DFT results

Calculations on delafossite cuprous ferrite in R-3m, No. 166 with r2SCAN+U yield a V/N of 11.4 Å³/atom. Experimentally, it has a volume of 11.41 Å³/atom (diffraction). With DFT-r2SCAN, we obtain for Nb$_2$MgO$_4$ in P6$_3$/mmc, No. 194 a V/N of 12.0 Å³/atom. Calculations on PaB12 in Fm-3m with DFT-r2SCAN yield a V/N of 8.1 Å³/atom. Calculations on TiHfN$_2$ in I4$_1$/amd, No. 141 with DFT-PBEsol yield a V/N of 10.5 Å³/atom. Calculations on In$_2$Pd$_3$S$_2$ in R-3m, No. 166 with DFT-r2SCAN yield a V/N of 19.0 Å³/atom. Calculations on Fe4CoNi in P3m1 with DFT-r2SCAN yield a V/N of 11.5 Å³/atom. Calculations on Ag$_4$SbAsS$_6$ in Cm, No. 8 with DFT-r2SCAN yield a V/N of 23.2 Å³/atom. Calculations on TaIn$_3$S$_2$ in R3m, No. 160 with r2SCAN+rVV10 yield a V/N of 22.2 Å³/atom. With vdW-DF-cx, we obtain for LaCa$_6$N$_2$ in P-3m1, No. 164 a V/N of 29.4 Å³/atom. With DFT-r2SCAN, we obtain for CaV$_2$O$_6$ (calcium metavanadate) in P-3, No. 147 a V/N of 11.9 Å³/atom. With DFT-r2SCAN, we obtain for Sc3BN in R-3m a V/N of 15.1 Å³/atom. With DFT-HSE06, we obtain for SiSe$_2$ (silicon diselenide) in I-4, No. 82 a V/N of 37.8 Å³/atom. In experiments on SiSe2 (Ibam), the volume is 28.25 Å³/atom (diffraction). With DFT-r2SCAN, we obtain for Ba6ZrO8 in Fm-3m a V/N of 20.9 Å³/atom. Calculations on W$_3$Nb$_2$HfMgLi$_2$O$_{18}$ in P3, No. 143 with DFT-r2SCAN yield a V/N of 11.9 Å³/atom. Calculations on Al$_6$Be$_5$O$_{14}$ in P2$_1$, No. 4 with DFT-r2SCAN yield a V/N of 8.0 Å³/atom. With DFT-r2SCAN, we obtain for LaLuB$_2$O$_6$ in P-1, No. 2 a V/N of 11.5 Å³/atom. Calculations on Ti$_2$O$_3$ (titanium(III) oxide) in Pca2$_1$, No. 29 with r2SCAN+U yield a V/N of 10.6 Å³/atom. As measured, Ti2O3 (R-3c) has a volume of 10.44 Å³/atom (diffraction). With r2SCAN+D4, we obtain for Ag$_2$Li$_4$PoTe$_2$ in P-3m1, No. 164 a V/N of 23.9 Å³/atom. With DFT-HSE06, we obtain for Ta$_2$MgO$_4$ in Pnnm, No. 58 a V/N of 11.1 Å³/atom. Calculations on TaSi$_2$P$_4$ in P6$_3$/mmc, No. 194 with r2SCAN+D4 yield a V/N of 19.2 Å³/atom. With r2SCAN+U, we obtain for α-gallium oxide in R-3c, No. 167 a V/N of 9.6 Å³/atom. In the lab, Ga2O3 (C2/m) shows a volume of 10.44 Å³/atom (273 K, diffraction). With DFT-r2SCAN, we obtain for YbVO$_4$ (ytterbium orthovanadate) in I4$_1$/amd, No. 141 a V/N of 12.8 Å³/atom. When it is measured, the volume is 12.87 Å³/atom (diffraction). Calculations on Cs4B6Bi5Sb6 in F23 with DFT-HSE06 yield a V/N of 37.3 Å³/atom. Calculations on antiperovskite Sr3SbN in Pm-3m with r2SCAN+rVV10 yield a V/N of 27.5 Å³/atom.